Calculated properties

KFe(HSO4)(SO4)·2H2O (space group P1) by HSE06 hybrid DFT -> computed smallest valence-to-conduction band separation at the same k-point 4.29 eV
NaBaUO4 (space group I4mm, #107) by HSE06 hybrid DFT -> computed smallest valence-to-conduction band separation at the same k-point 3.65 eV
Li3NbO4 (space group P2/c, #13) by HSE06 hybrid DFT -> computed smallest valence-to-conduction band separation at the same k-point 5.55 eV, computed band gap with SOC 5.48 eV
C9H8OS (space group P212121, #19) by HSE06 hybrid DFT -> computed smallest valence-to-conduction band separation at the same k-point 4.13 eV, computed band gap with SOC 4.10 eV
GaNbO4 (space group I41md, #109) by HSE06 hybrid DFT -> computed smallest valence-to-conduction band separation at the same k-point 3.45 eV, computed band gap with SOC 3.44 eV
MnHfSb2O8 (space group Cmmm, #65) by HSE06 hybrid DFT -> computed smallest valence-to-conduction band separation at the same k-point 1.88 eV, computed band gap with SOC 1.76 eV
Nd2W3O12 (space group C2/c, #15) by HSE06 hybrid DFT (remark: 4f levels left out) -> computed smallest valence-to-conduction band separation at the same k-point 5.36 eV, computed band gap with SOC 5.23 eV, computed direct gap E_g,dir with spin-orbit coupling included 5.31 eV
Li2Rh2GeO6 (space group C2/m, #12) by HSE06 hybrid DFT -> computed smallest valence-to-conduction band separation at the same k-point 3.86 eV, computed band gap with SOC 3.73 eV
ordered EuI1.5Br0.5 (space group P3m1, #156) by r²SCAN+rVV10 -> computed smallest valence-to-conduction band separation at the same k-point 0.99 eV, computed band gap with SOC 0.71 eV
Eu2TiF8 (space group C2/m, #12) by HSE06 hybrid DFT -> computed smallest valence-to-conduction band separation at the same k-point 0.16 eV
ordered BaHf0.5Ti0.5O3 (space group Fm-3m, #225) by HSE06 hybrid DFT -> computed smallest valence-to-conduction band separation at the same k-point 3.99 eV, computed band gap with SOC 3.96 eV, computed direct gap E_g,dir with spin-orbit coupling included 3.96 eV [experimental value: BaHf0.5Ti0.5O3 (alloy, amorphous): optical gap = 4.6 eV (film, direct allowed transition fit, spectroscopic ellipsometry)]
CsGdZnTe3 (space group Cmcm, #63) by HSE06 hybrid DFT -> computed smallest valence-to-conduction band separation at the same k-point 2.15 eV, computed band gap with SOC 1.87 eV [experimental value: band gap = 2.12 eV (orthorhombic, approximate), optical gap = 2.13 eV (at an unstated temperature, by optical absorption, on a single crystal)]
RbNa2Fe3(P2O7)2Cl (space group C2/c, #15) by r²SCAN+U -> computed smallest valence-to-conduction band separation at the same k-point 3.54 eV
Na2AgCeBr6 (space group C2, #5) by HSE06 hybrid DFT -> computed smallest valence-to-conduction band separation at the same k-point 4.68 eV
MgTi2O4 (space group P21, #4) by HSE06 hybrid DFT -> computed smallest valence-to-conduction band separation at the same k-point 2.24 eV
K2HgAuCl6 (space group C2/m, #12) by HSE06 hybrid DFT -> computed smallest valence-to-conduction band separation at the same k-point 1.56 eV, computed band gap with SOC 1.51 eV
NaTmGe2O6 (space group C2/c) by HSE06 hybrid DFT (remark: 4f levels left out) -> computed smallest valence-to-conduction band separation at the same k-point 5.46 eV
MgCd2UO6 (space group P21/c, #14) by r2SCAN meta-GGA -> computed smallest valence-to-conduction band separation at the same k-point 1.97 eV, computed band gap with SOC 1.77 eV
GdSiO3(OH) (space group P21/c) by HSE06 hybrid DFT -> computed smallest valence-to-conduction band separation at the same k-point 6.83 eV
KLi2Np3S8 (space group R3m) by HSE06 hybrid DFT -> computed smallest valence-to-conduction band separation at the same k-point 1.37 eV
RbHgV2Br8 (space group C2/m) by r²SCAN+U+rVV10 -> computed smallest valence-to-conduction band separation at the same k-point 0.43 eV, computed band gap with SOC 0.06 eV
Li3IrH6 (space group Pnma, #62) by HSE06 hybrid DFT -> computed smallest valence-to-conduction band separation at the same k-point 4.41 eV, computed band gap with SOC 4.09 eV, computed direct gap E_g,dir with spin-orbit coupling included 4.22 eV
KPbMnBr6 (space group P-31c, #163) by HSE06 hybrid DFT -> computed smallest valence-to-conduction band separation at the same k-point 0.90 eV, computed band gap with SOC 0.54 eV
K2MgZn2Se4 (space group C2/m, #12) by HSE06 hybrid DFT -> computed smallest valence-to-conduction band separation at the same k-point 3.02 eV, computed band gap with SOC 2.93 eV